Q: What does r²SCAN give for Zr<sub>2</sub>BiTe (space group #187)?
A: The volume is 25.3 Å³ per atom.

Task: estimate the r²SCAN result for Na2MnNiP2 (space group P4/nmm).
Answer: density 3.52 g/cm³, energy above competing phases 18 meV/atom, cohesive energy 3.41 eV/atom and states at Fermi level 0.32 per eV per atom

Q: What does r2SCAN+rVV10 give for Tl<sub>2</sub>MnGeSe<sub>4</sub> (space group #121)?
A: The formation energy is -0.57 eV per atom.

Task: estimate the r²SCAN result for Sc2MnCo3 (space group R-3m).
Answer: volume 14.4 Å³ per atom

Task: estimate the r²SCAN result for KPdCrF<sub>6</sub> (space group #146).
Answer: largest atomic moment 2.46 μB, magnetisation 0.44 T and lead of parallel spins over the best other order 17 meV per magnetic atom

Q: What does HSE give for AlSb<sub>2</sub>Te<sub>2</sub>BrCl<sub>4</sub> (space group #15)?
A: The computed least direct gap is 1.16 eV.

Task: estimate the r2SCAN+rVV10 result for Tl2PbO2 (space group Pna21).
Answer: shear modulus 13 GPa and Young's modulus 34 GPa

In the lab, Cu2HgGeS4 (I-42m) shows a volume of 19.84 Å³/atom (diffraction).
Task: estimate the GGA-PBE result for stannite-type Cu<sub>2</sub>HgGeS<sub>4</sub>.
Answer: volume 20.5 Å³ per atom

Q: What does r²SCAN give for GdCo<sub>2</sub>IrB<sub>2</sub> (space group #65)?
A: The shear modulus is 134.3 GPa and the Young's modulus is 335 GPa.

Q: What does r²SCAN give for Ge<sub>2</sub>SiO<sub>6</sub> (space group #5)?
A: The density is 3.76 g/cm³, the energy above competing phases is 48 meV/atom and the cohesive energy is 5.45 eV/atom.

Task: estimate the r²SCAN result for Fe<sub>3</sub>Co<sub>4</sub>Al (space group #141).
Answer: volume 11.4 Å³ per atom

Task: estimate the r2SCAN+rVV10 result for Hf<sub>3</sub>TeSe<sub>5</sub> (space group #157).
Answer: volume 26.4 Å³ per atom

Q: What does r2SCAN+U give for FeNbCl6 (space group P1) (remark: the magnetic order is undecided)?
A: The net magnetic moment is 0.38 μB per atom.

Task: estimate the GGA-PBE result for RbGaH<sub>2</sub> (space group #62).
Answer: net magnetic moment 0.00 μB per atom

Task: estimate the r2SCAN+U result for Fe<sub>2</sub>WO<sub>6</sub> (space group #43).
Answer: largest atomic moment 3.88 μB, magnetisation 0.00 T and lead of parallel spins over the best other order -25 meV per magnetic atom

Q: What does r2SCAN+U give for CrVO<sub>3</sub> (space group #14)?
A: The density is 5.05 g/cm³ and the energy above competing phases is 4 meV/atom.

Measurements on CN2S2Cl (P21/c) find a volume of 18.85 Å³/atom (180 K, diffraction).
Q: What does r2SCAN+D4 give for CN2S2Cl (space group P21/c)?
A: The volume is 18.4 Å³ per atom.

Q: What does r²SCAN give for InTcO<sub>4</sub> (space group #88)?
A: The electronic permittivity by r2SCAN is 9.23.

Q: What does r²SCAN give for Co<sub>2</sub>NiPd (space group #82)?
A: The density is 9.87 g/cm³, the energy above competing phases is 78 meV/atom, the cohesive energy is 4.50 eV/atom and the states at Fermi level is 0.92 per eV per atom.

Task: estimate the r²SCAN result for Cs<sub>2</sub>NaCrF<sub>6</sub> (space group #166).
Answer: density 4.46 g/cm³, energy above competing phases -42 meV/atom and cohesive energy 4.28 eV/atom

Task: estimate the rev-vdW-DF2 result for YZrN (space group #164).
Answer: volume 18.3 Å³ per atom

Task: estimate the PET-OMat, harmonic (on a structure that the potential relaxed and DFT didn't) result for Ba<sub>2</sub>CrNpO<sub>6</sub> (space group #127).
Answer: lowest optical phonon at Γ (negative if imaginary) by a learned potential 91 cm⁻¹, highest phonon at Γ without the LO shift by a learned potential 598 cm⁻¹, lowest phonon among the waves that double the cell (negative if imaginary) by a learned potential 57 cm⁻¹, most imaginary phonon (negative, or 0 if there is none) by a learned potential 0 cm⁻¹, top of the phonon spectrum by a learned potential 610 cm⁻¹ and mean phonon frequency by a learned potential 256 cm⁻¹

Measurements on Tl2CdSnSe4 (α, tetragonal, I-42m) find a density of 7.144 g/cm³ (from X-ray lattice parameters).
Q: What does r2SCAN+rVV10 give for Tl<sub>2</sub>CdSnSe<sub>4</sub> (space group #63)?
A: The density is 7.13 g/cm³, the energy above competing phases is -18 meV/atom and the cohesive energy is 3.10 eV/atom.

Q: What does DD-r2SCANH with spin-orbit coupling give for yttrium(III) oxide (space group #167)?
A: The excess of the least direct gap over the band gap by DD-r2SCANH is 0.10 eV.